Within HSE06 hybrid DFT, Ir substituting for Pd in Mg2PdO4 (Cmmm) (1 in 4) is found to have a net spin magnetization integrated over the cell of 1 Bohr magnetons and a highest spin magnetic moment among all atomic sites of 0.607 Bohr magnetons. The (001) surface of Te (Pm-3m) (6.5 Å film) was studied in r2SCAN+SOC (remark: doubtful), where its density of states within about 0.2 eV of the Fermi energy equals 0.738 states/eV per atom. Within r2SCAN+D3(BJ), Os3O6BrCl5 (Fmm2) is found to have an OsO2Cl2–OsO2Br2 mixing energy (I4/mmm endmembers as reference) of -0.077 meV/atom. Pt substituting for Ni in Mo7Ni (Im-3m) (1 in 4) was studied in HSE06 hybrid DFT, where its density of states within about 0.4 eV of the Fermi energy equals 0.602 states/eV per atom. An atomically thin sheet of rhombohedral Hf3S3Se2Te (R3) (2-layer slab) was studied in HSEsol (remark: doubtful), where its electron affinity (EA) equals 4.86 eV. Within rMS-RPBEl, BaAuSbSe3 (P21/m) is found to have a density of states within about 0.4 eV of the Fermi energy of 0.108 states/eV per atom. Within PBEsol+D3(BJ), the (100) surface of AlB2P2As (I-4m2) (3.4 Å film) (remark: doubtful: it includes the strain energy of another functional's geometry) is found to have a surface energy σ of 1.16 J/m². In the lab, GaTe0.5Se0.5 (alloy, monoclinic, C2/m) shows a band gap of 1.8 eV (nanostructure, photoluminescence). A sheet of Ga2TeSe (P63mc) (2 layers) was studied in rev-vdW-DF2, where its calculated direct band gap equals 0.814 eV. N substituting for O in LiH2OCl (Pmma) (1 in 8) was studied in HSE06 hybrid DFT, where its calculated electronic gap between occupied and empty levels equals 3.552 eV, its net spin magnetization integrated over the cell equals 1 Bohr magnetons and its highest spin magnetic moment among all atomic sites equals 0.629 Bohr magnetons. Ir substituting for Al in PdAl (P213) (1 in 16) was studied in r2SCAN meta-GGA, where its substitution energy equals 2.81 eV. The (010) surface of Nb3Mo2Ru (Cmmm) (20.2 Å film) was studied in r2SCAN meta-GGA, where its surface energy σ equals 2.67 J/m². Within r2SCAN meta-GGA, PtPd8Zn2 (C2/m) is found to have a density of states within about 0.4 eV of the Fermi energy of 0.932 states/eV per atom. The (0001) surface of Mg2Ga (P63/mmc) (7.2 Å film) was studied in HSE12, where its calculated band gap Eg equals 0.00 eV. the tetragonal RhTa5 (110) surface (P4/mmm) (film thickness 9.2 Å) was studied in DFT (PBEsol), where its surface energy σ equals 2.70 J/m². Sulfur-site silicon in zinc blende beryllium sulfide (1 in every 27 substituted) was studied in TASK, where its net spin magnetization integrated over the cell equals 1.988 Bohr magnetons and its highest spin magnetic moment among all atomic sites equals 0.477 Bohr magnetons. A (10-10) film of FeB2 (about 10 Å thick, with Mn for the outermost Fe) was studied in DFT (PBEsol), where its calculated band gap Eg equals 0.00 eV. Nitrogen-site phosphorus (next to 2 Hf and 4 Y) in tetragonal HfY4N5 (I4/m) (1 in every 15 substituted) was studied in BEEF-vdW, where its substitution energy equals 2.01 eV. Within HSE06 hybrid DFT, platinum-site tungsten (4-fold site) in trigonal diplatinum silicide (Pt2Si) (P31m) (1 in every 18 substituted) is found to have a density of states within about 0.4 eV of the Fermi energy of 0.269 states/eV per atom. Within r2SCAN-L, ruthenium-site tungsten in orthorhombic ruthenium diboride (RuB2) (Pmmn) (1 in every 8 substituted) is found to have a density of states within about 0.4 eV of the Fermi energy of 0.213 states/eV per atom. Within DD-RSH-CAM, P substituting for Se (site 1 of 2) in NbSe2Br2 (C2/m) (1 in 20) is found to have a calculated largest energy gap near the Fermi level of 1.569 eV, a calculated electronic gap between occupied and empty levels of 1.569 eV, a net spin magnetization integrated over the cell of 1 Bohr magnetons and a highest spin magnetic moment among all atomic sites of 0.374 Bohr magnetons. Within r2SCAN meta-GGA, a neutral Pt vacancy (next to 4 Al and 4 Cu) in Pt4Cu3Al3 (P3m1) (30-atom cell, from the pure elements) is found to have a formation enthalpy of 2.01 eV. A neutral niobium-site vacancy (next to 4 Al, 6 Nb and 4 W) in tetragonal AlW4Nb5 (P4/mmm) (relative to the pure elements, supercell of 40 atoms) was studied in HSE06 hybrid DFT (remark: doubtful: it includes the strain energy of another functional's geometry), where its formation enthalpy equals 3.28 eV. As measured, Sc2Te3 (Fddd) has a volume of 29.41 Å³/atom (298 K, diffraction). Within r2SCAN meta-GGA, rhombohedral scandium(III) telluride (Sc2Te3) (R-3) is found to have a V/N of 30.7 Å³/atom. Within r2SCAN meta-GGA, Chevrel-phase Mo3Te4 (remark: doubtful: the k-points may have missed a band edge, or a crossing of bands) is found to have a calculated electronic gap between occupied and empty levels of 0.069 eV. A neutral scandium-on-iron antisite in hexagonal FeMn3Sc2 (P6_3/mmc) (36 atoms per supercell) was studied in HSE12, where its density of states within about 0.4 eV of the Fermi energy equals 0.469 states/eV per atom, its electron spin polarization in an energy window around EF equals -42.54 %, its net spin magnetization integrated over the cell equals 61.71 Bohr magnetons and its highest spin magnetic moment among all atomic sites equals 3.626 Bohr magnetons. Within r2SCAN meta-GGA, neutral interstitial silicon in tetragonal CuPt3Sc2Si4 (P-4m2) (relative to the pure elements, supercell of 40 atoms) is found to have a formation enthalpy of 2.41 eV. A neutral carbon-site vacancy (site 1 of 4) in triclinic VTa7C8 (P-1) (32 atoms per supercell) was studied in r2SCAN meta-GGA, where its density of states within about 0.4 eV of the Fermi energy equals 0.353 states/eV per atom. The (110) surface of ZrRuIn (Cmcm) (8.1 Å film) was studied in HSE06 hybrid DFT, where its density of states within about 0.2 eV of the Fermi energy equals 0.435 states/eV per atom. A neutral gallium-site vacancy in orthorhombic BiGa2SbO8 (Cmmm) (48 atoms per supercell) was studied in HISS (remark: doubtful), where its calculated largest energy gap near the Fermi level equals 1.224 eV. the monoclinic CuBaBSe3 (100) surface (C2/m) (film thickness 15.4 Å) was studied in HSE12s+SOC (remark: doubtful: the cells may differ in a second way, such as a distortion that only some of them made, so their differences needn't come from the stated change), where its electron affinity (EA) equals 3.14 eV. Aluminum-site beryllium in cubic Al12Mo (Im-3) (1 in every 48 substituted) was studied in SCAN+rVV10 (remark: doubtful: it includes the strain energy of another functional's geometry), where its substitution energy equals 0.81 eV. A neutral oxygen-site vacancy (next to 2 Cr) in orthorhombic BiCr2WO8 (Cmmm) (relative to the pure elements, supercell of 24 atoms) was studied in r2SCAN meta-GGA (remark: doubtful: it includes the strain energy of another functional's geometry), where its formation enthalpy equals 1.93 eV.